DFT results

MACE-MPA-0 (machine-learned potential) run on In3AlSbAs3 [Pm] finished: volume = 29 Å³ per atom
PET-OMat-S (machine-learned potential) run on KLa2NbO6 [C2/m] finished: volume = 16 Å³ per atom
r2SCAN run on Sb2SeSTe [Cc] finished: volume = 34 Å³ per atom
r2SCAN run on K2WO4 [I-42m] finished: volume = 26 Å³ per atom [experiment: K2WO4 (C2/m): volume 18.36 Å³/atom (diffraction)]
r2SCAN run on ordered Cd0.75Zn0.25O [Cmmm] finished: volume = 12 Å³ per atom
AM05 run on ScHfRuFe [F-43m] finished: volume = 15 Å³ per atom
PBEsol run on HgZn3Se3Te [Pmm2] finished: volume = 25 Å³ per atom
CHGNet 0.3.0 (machine-learned potential) run on MgTi2Rh [P4mm], at a pressure of 6 GPa (remark: doubtful: it relaxed to a cell whose proportions differ from the given one's by over 8%) finished: volume = 16 Å³ per atom